Calculated properties

- ordered Cd₀.₇₅Zn₀.₂₅Se₀.₂₅Te₀.₇₅ (P3m1, no. 156): GGA-PBEsol wavenumber of the lowest-lying optical phonon at the Brillouin zone centre (negative if imaginary) 22.82 1/cm
- MnFe₂ (Fmmm, no. 69), +0.8% equibiaxial strain in (001): GGA-PBEsol calculated bandgap 0.00 eV
- V3Al (Cmcm): GGA-PBEsol bulk modulus B0 172 GPa
- Li₂PbF₆ (P321, no. 150): GW (G0W0@r2SCAN) calculated smallest direct gap 6.785 eV
- AmCl₂ (P2₁/c, no. 14): EV93 largest atomic spin magnetic moment 6.901 μB
- Bi2O2Se (I4/mmm), -0.75% uniaxial strain along [100]: GGA-PBEsol hole conductivity effective mass (directional harmonic mean) 0.463 m_0, strain-induced change in total energy 0.375 meV atom⁻¹, stress along the uniaxial loading direction (positive for tension) -0.917 GPa [experiment: unstrained Bi2O2Se (I4/mmm): hole mass = 2.41 m_e (single crystal, longitudinal, ARPES)]
- Hf₃Te₄ (C2/m, no. 12), under 4.5 GPa pressure: revTPSS density of states N(E) averaged over approximately EF ± 0.2 eV 0.461 states/eV per atom
- WPt₃ (P4/mmm, no. 123), at the lattice parameters of WNi₃: PBEsol+SOC calculated bandgap 0.00 eV
- ordered CoPTe₀.₆₂₅Se₀.₃₇₅ (P1, no. 1), (001) in-plane biaxial strain of -3%, no out-of-plane cell relaxation: GLLB-SC calculated smallest direct gap 0.701 eV
- Fe₂Ni₉As (P4/mmm, no. 123), under 7.5 GPa pressure: GGA-PBEsol density of states N(E) averaged over approximately EF ± 0.4 eV 0.889 states/eV per atom, spin polarization near the Fermi level -45.23 %, largest atomic spin magnetic moment 2.823 μB, magnetocrystalline anisotropy energy E_MCA (positive favors an easy axis) 0.006 meV atom⁻¹, MCA energy density (+ easy axis, − easy plane) 0.087 MJ/m³, orbital magnetic moment of the most magnetic element 0.051 μB
- ordered Cd₀.₂Zn₀.₈Se (I4/mmm, no. 139): PET-OMat-S (machine-learned potential) atomic volume 20.4 Å3/atom
- Mg₂PtPd₃ (Cmmm, no. 65), (001) in-plane biaxial strain of +2.25%, no out-of-plane cell relaxation: GGA-PBEsol density of states N(E) averaged over approximately EF ± 0.2 eV 0.465 states/eV per atom, strain-induced change in total energy 13.47 meV atom⁻¹, average in-plane stress (tensile positive) 5.995 GPa
- Pd₈Al (C2/m, no. 12), at the lattice parameters of Au₈Al: GGA-PBEsol reflectance R at λ = 589 nm 63.27 %, n at 589 nm 2.014, k at 589 nm 3.584, n at 193 nm 0.997, k at 193 nm 1.316
- bcc Fe, +1% equibiaxial strain in (110): LDA (VWN) density of states N(E) averaged over approximately EF ± 0.2 eV 0.994 states/eV per atom, average Fermi velocity 4.100 10⁵ m/s, spin polarization near the Fermi level 41.28 %, largest atomic spin magnetic moment 2.095 μB [experiment: unstrained Fe (Im-3m): ordered moment = 2.2 μB (for Fe, neutron scattering)]
- Pt (R3̄m, no. 166): HSE calculated bandgap 0.00 eV [experiment: Pt (Fm-3m): band gap = 0 eV (a metal, no gap)]
- L12 Pt₃Ag (Pm3̄m, no. 221): M11-L average Fermi velocity 4.313 10⁵ m/s
- GdCoGe₃ (I4mm, no. 107), at the lattice parameters of LaCoGe₃: optB86b-vdW+U+SOC density of states N(E) averaged over approximately EF ± 0.2 eV 0.342 states/eV per atom, largest atomic spin magnetic moment 6.859 μB, largest magnitude of the atomic orbital moment μL 0.004 μB
- CdInAlSe₄ (I4̄, no. 82): HSE crystal density 4.800 g cm⁻³, mean distance to the closest neighbouring atom 2.464 Å, a 6.004 Å, unit cell dimension c 10.94 Å, ⟨d⟩ from the Cd site to its 4 NNs 2.666 Å
- CuGa₄MnSe₈ (R3m, no. 160), +1.5% equibiaxial strain in (0001): HSE calculated bandgap 0.00 eV
- PbGe₃S₂Te₂ (R3̄m, no. 166): GGA-PBEsol (remark: doubtful: the gap is so narrow that the bands may be inverted) electron effective mass 0.11 m_0
- ordered IrIn₀.₂Al₀.₈ (P4/mmm, no. 123): r2SCAN+rVV10 (remark: doubtful: it includes the strain energy of another functional's geometry) formation energy -0.89 eV per atom
- Ca₆Cd₂N (Fm3̄m, no. 225): PET-OMat-S (machine-learned potential) atomic volume 29.0 Å3/atom
- Fe₂PdNi₅ (Pbam, no. 55), +1% equibiaxial strain in (001): GGA-PBEsol density of states N(E) averaged over approximately EF ± 0.4 eV 0.886 states/eV per atom, spin polarization near the Fermi level -63.33 %, largest atomic spin magnetic moment 2.928 μB, strain-induced change in total energy 1.580 meV atom⁻¹, average in-plane stress (tensile positive) 2.418 GPa
- W2Ru2Cu3Ni (Fmmm): vdW-DF2 density of states N(E) averaged over approximately EF ± 0.4 eV 0.755 states/eV per atom